Simulation summary

PBEsol gives InNa5Se2S2 [P21, No. 4] (+0.5% uniaxial deformation along [001]) a theoretical band gap E_g of 1.68 eV.
PBE gives Te5Se7 [P1, No. 1] (biaxial ε_∥ = -1%, (001) plane) a theoretical band gap E_g of 0.00 eV.
PBE gives hexagonal lanthanum(III) oxide [P-3m1, No. 164] (+3% strain along [11-20], no Poisson relaxation) a theoretical band gap E_g of 3.73 eV. Experiment gives unstrained La2O3 (P-3m1) a band gap of 5.5 eV.
HSE06@PBE predicts that SiC [Amm2] (+3% biaxial strain in the (001) plane, other dimensions held) has a theoretical band gap E_g of 1.14 eV. When unstrained SiC (4H, P63mc) is measured, the band gap is 3.2 eV (300 K).
LDA+U gives BaNi2Bi2O [P4/mmm] (remark: doubtful) a theoretical band gap E_g of 0.00 eV.
LDA predicts that KCu2PBr [I4mm] (at 2 GPa) has a theoretical band gap E_g of 0.00 eV.
GW (G0W0 from PBE) predicts that Al2SeS [P-6m2] (+2.25% biaxial strain in the (0001) plane, other dimensions held) has a theoretical band gap E_g of 2.18 eV.
optB88-vdW gives ZnCd3S4 [Cm, No. 8] (+2.4% strain along [100], no Poisson relaxation) a theoretical band gap E_g of 1.11 eV.
PBEsol gives Sn2Ir [Fm-3m, No. 225] (P = 1 GPa) a theoretical band gap E_g of 0.00 eV. In the lab, Sn2Ir (Fm-3m) at ambient pressure shows a band gap of 0 eV (a metal, no gap).
TPSS gives copper antimony disulphide (CuSbS2) [R3m, No. 160] (P = 2 GPa) a theoretical band gap E_g of 0.00 eV. When CuSbS2 (Pnma) is measured, the optical gap is 1.5 eV (surface oxidised to antimony oxide, optical measurements).
BLYP predicts that Ti4ZrN5 [R-3m, No. 166] (biaxial ε_∥ = +1.6%, (10-10) plane) has a theoretical band gap E_g of 0.00 eV.
PBE0@PBE gives GaInN2 [P-4m2, No. 115] a theoretical band gap E_g of 1.97 eV. Experimentally, In0.5Ga0.5N (alloy, wurtzite, P63mc) has a band gap of 1.75 eV (film, 295 K, optical absorption).
HSEsol predicts that hawleyite (cadmium(II) sulfide) ([001]–[110] shear strain: +4.5%) has a theoretical band gap E_g of 1.94 eV. Experimentally, unstrained CdS (sphalerite, F-43m) has a band gap of 2.42 eV (298 K).
PBEsol gives TiNaNBr [R3m, No. 160] (+2% biaxial (11-20) strain at constant perpendicular cell length) a theoretical band gap E_g of 0.00 eV.
PBE0@PBE gives Mo2Se3Te [P3m1, No. 156] (biaxial ε_∥ = -1%, (0001) plane) a theoretical band gap E_g of 1.67 eV. Experimentally, Mo2Se3Te (alloy, P63/mmc) has an optical gap of 1.42 eV (1 layer, photoluminescence peak).
TPSS gives CoMnOS [Cm, No. 8] a theoretical band gap E_g of 0.00 eV.